We ran r2SCAN meta-GGA on MgRuSn2 (Cmcm, #63) and found that its volume is 19.8 Å³/atom.
When CuCo4InS8 (F-43m, #216) is calculated with r2SCAN meta-GGA, the volume is 16.2 Å³/atom.
When Ti2Nb2C3 (C2/m, #12) is calculated with r2SCAN meta-GGA, the volume is 12.1 Å³/atom.
We ran r2SCAN meta-GGA on Ag2MgMnO4 (P2/c, #13) and found that its volume is 11.8 Å³/atom.
We ran r2SCAN meta-GGA on Ca3NiGe3 (C2/m, #12) and found that its volume is 21.8 Å³/atom.
When ordered Ba0.5Ca0.5ZrO3 (Imm2, #44) is calculated with r2SCAN meta-GGA, the volume is 14.0 Å³/atom.
When Cd2BeO3 (Cmc2_1, #36) is calculated with HSE06 hybrid DFT, the volume is 12.1 Å³/atom.
We ran HSE06 hybrid DFT on C4H6N10 (P2_1/c, #14) and found that its volume is 12.7 Å³/atom.
When Ti2ZnIn (P4/mmm) is calculated with r2SCAN meta-GGA, the volume is 17.4 Å³/atom.
When barium monoferrite (BaFe2S4) is calculated with r2SCAN meta-GGA, the volume is 22.9 Å³/atom.
When ordered PbZr0.5Ti0.5O3 (I4mm, #107) is calculated with r2SCAN meta-GGA, the volume is 13.6 Å³/atom.
We ran r2SCAN meta-GGA on Al10Si2O19 (Pm) and found that its volume is 11.2 Å³/atom.
When PdS (P4_2/mmc, #131) is calculated with r2SCAN meta-GGA, the volume is 18.9 Å³/atom. In experiments on PdS (P42/m), the volume is 17.08 Å³/atom (diffraction).
We ran r2SCAN meta-GGA on Pd6Au5Ge (Immm, #71) and found that its volume is 16.0 Å³/atom.
When monoclinic GaAlO3 is calculated with r2SCAN meta-GGA, the volume is 9.8 Å³/atom.
We ran r2SCAN meta-GGA on Hf2TiO6 (Pbcn, #60) and found that its volume is 11.4 Å³/atom.
When ilmenite-type MgSnO3 (R-3) is calculated with r2SCANh, the volume is 11.2 Å³/atom.
When CaHgO2 (R-3m, #166) is calculated with r2SCANh, the volume is 17.2 Å³/atom.
When Fe5Co6Ge (Immm, #71) is calculated with r2SCAN meta-GGA, the volume is 11.5 Å³/atom.
When Ta2WRe (Fm-3m, #225) is calculated with r2SCAN meta-GGA, the volume is 16.5 Å³/atom.
When Nb3SiTe6 (Pnma, #62) is calculated with r2SCAN+rVV10, the volume is 26.1 Å³/atom. Measurements on it find a volume of 25.47 Å³/atom (diffraction).
When La2Ni3 (Cmce, #64) is calculated with r2SCAN meta-GGA, the volume is 18.9 Å³/atom. Experiment gives it a volume of 19.68 Å³/atom (diffraction).
When Mn8Ir (I4/mmm, #139) is calculated with r2SCAN meta-GGA, the volume is 14.3 Å³/atom.
When Zn2Ga2Ti2O9 (C2/m, #12) (non-spin-polarized) is calculated with r2SCAN+U, the volume is 11.4 Å³/atom.
We ran r2SCAN+rVV10 on Bi7Ti4NbO21 (C2, #5) and found that its volume is 12.8 Å³/atom.
We ran r2SCAN meta-GGA on Ni7As (Fm-3m, #225) and found that its volume is 10.9 Å³/atom.
We ran HSE06 hybrid DFT on AgCuZnSiTe4 (I-4, #82) and found that its volume is 28.4 Å³/atom.
We ran HSE06 hybrid DFT on chalcopyrite AgAlS2 and found that its volume is 21.4 Å³/atom. In experiments on it, the volume is 20.80 Å³/atom (diffraction).
We ran r2SCAN meta-GGA on ordered ScSe0.8S0.2 (R-3m, #166) and found that its volume is 19.8 Å³/atom.
When Li2Cd5O5 (C2/m, #12) is calculated with r2SCAN meta-GGA, the volume is 13.4 Å³/atom.
When ScMo2O6 (P42/mnm) (no spin) is calculated with r2SCAN meta-GGA, the volume is 11.3 Å³/atom.
When FeO (C2/c) is calculated with r2SCAN+U, the volume is 10.3 Å³/atom. Experiment gives FeO (R-3m) a volume of 10.04 Å³/atom (12 K, diffraction).